Crystal, Space group, System, Method, Remark, Result, measured
t-tellurium, -, "neutral V_Te, relative to the pure elements, supercell of 27 atoms", PBE+D3(BJ), doubtful, defect formation enthalpy ΔH_f 1.05 eV, "Te (P3121): vacancy formation energy = 0.8 eV (single crystal, approximate, from quenched-in acceptor concentration attributed to vacancies, quenching)"
β-sodium disulfide, -, -, HSE06@PBE, -, calculated band gap 2.31 eV, -
ordered Hf0.2Zr0.4Ti0.4N, "Cm, No. 8", "neutral Ti_Zr (site 2 of 2), simulation box of 30 atoms", r²SCAN, -, average outward movement of the atoms coordinating the defect site -0.047 angstrom; largest displacement of a host atom 0.061 angstrom, -
Li4Ag8ZnGa3, Pm-3m, -, PBE, "doubtful: the k-mesh, or the interpolation on it, may be too coarse", DOS near E_F (about ±0.4 eV) 0.227 states/eV per atom, -
AgBP2S6, "C2, No. 5", -, rVV10, -, conduction-band effective mass 0.93 m0, -
SSeW, -, "neutral V_Se in a sheet, simulation box of 36 atoms", PBEsol, doubtful, conduction band minimum below the vacuum level 4.53 eV, -
N5Sc3Y2, "C2/m, No. 12", "neutral V_N (next to 2 Sc and 4 Y), relative to the pure elements, supercell of 30 atoms", PBEsol, -, defect formation enthalpy ΔH_f 3.32 eV, -
B2 CoAl, Pm-3m, -, PET-OMat-S (machine-learned potential), -, v_L (polycrystal) 7.117 km s⁻¹; S-wave velocity of the polycrystalline material 4.067 km s⁻¹; elastic-constant Debye temperature T_D 594.5 K, "Debye temperature = 630 K (calorimetric, adiabatic low-temperature calorimetry)"
delta-gallium selenide, "P63mc, No. 186", "two-dimensional crystal, 1 monolayer", PBE, -, VBM depth below vacuum 5.85 eV, GaSe (P-6m2): ionisation energy = 5.4 eV (ultraviolet photoemission in ultrahigh vacuum)
chromium monotelluride, -, "film with its surfaces parallel to the (10-10) planes, film thickness ~10 Å", HSE06, -, calculated band gap 0.00 eV, -
ScNi2Si2, I4/mmm, "neutral Ni-on-Si antisite, 25-atom cell, from the pure elements", PBE, -, defect formation enthalpy ΔH_f 1.47 eV, -
CuZnAsBr, R3m, "sheet, 1 layer", PBE+D3(BJ), -, mean nearest-neighbor separation 2.422 angstrom; thickness t measured between outermost atomic centres 3.828 angstrom; lattice parameter a 3.864 angstrom, -